Calculated properties

Q: What does PET-OMat-S (machine-learned potential) give for MgCdGe2P4 [I-4] (under biaxial strain of -2.4% in the (001) plane)?
A: The volume is 22 Å³ per atom.

Task: estimate the PET-MAD-S 1.6 (machine-learned potential) result for Cs3La3Si2I4 [Cc] (under biaxial strain of -0.5% in the (001) plane).
Answer: volume 44 Å³ per atom

Q: What does AM05 give for CoNi3Ge2Si2 [Pm] (under biaxial strain of +1.5% in the (001) plane)?
A: The volume is 13 Å³ per atom.

Task: estimate the DFT-PBE result for Mg2ZrGeO6 [R3].
Answer: volume 11 Å³ per atom

Task: estimate the MACE-MPA-0 (machine-learned potential) result for CoPtSi2 [P21].
Answer: volume 13 Å³ per atom

Q: What does PET-MAD-S 1.6 (machine-learned potential) give for Ga3PBi2 [Imm2]?
A: The volume is 28 Å³ per atom.

Q: What does DFT-PBEsol give for SnTiO4 [I41/amd]?
A: The volume is 12 Å³ per atom.

Q: What does GFN1-xTB (tight binding) give for Si6GeSn5 [P3m1] (-2% biaxial strain in the (0001) plane)?
A: The volume is 26 Å³ per atom.

Q: What does DFT (LDA) give for PbHfO2S [P4/mmm] (at 9 GPa)?
A: The volume is 16 Å³ per atom.

Q: What does DFT-PBE give for ZnO [P42/mnm] (under uniaxial strain of -1% in the [001] direction)?
A: The volume is 13 Å³ per atom.
Experiment gives unstrained ZnO (P63mc) a volume of 11.90 Å³/atom (293 K, diffraction).

Task: estimate the rigid-ion Morse (force field) result for MgZn2O3 [Cm] (under biaxial strain of +2.4% in the (100) plane).
Answer: volume 12 Å³ per atom

Q: What does PET-OMAD-S (machine-learned potential) give for Ga2PSb [P-4m2]?
A: The volume is 24 Å³ per atom.

Q: What does PW91 give for rock-salt HfN [Fm-3m]?
A: The volume is 12 Å³ per atom.
When HfN (Fm-3m) is measured, the volume is 11.53 Å³/atom (diffraction).

Q: What does DFT (LDA) give for GaP [R-3m] (under biaxial strain of -1.5% in the (0001) plane)?
A: The volume is 20 Å³ per atom.
In the lab, unstrained GaP (F-43m) shows a volume of 20.24 Å³/atom (diffraction).

Task: estimate the DFT-r2SCAN result for HfTaNb2N4 [P-6m2] (P-6m2 order with 40% unlike pairs).
Answer: volume 11 Å³ per atom

Q: What does DFT-PBEsol give for HfPdSi [Pnma]?
A: The volume is 16 Å³ per atom.
In the lab, it shows a volume of 16.05 Å³/atom (diffraction).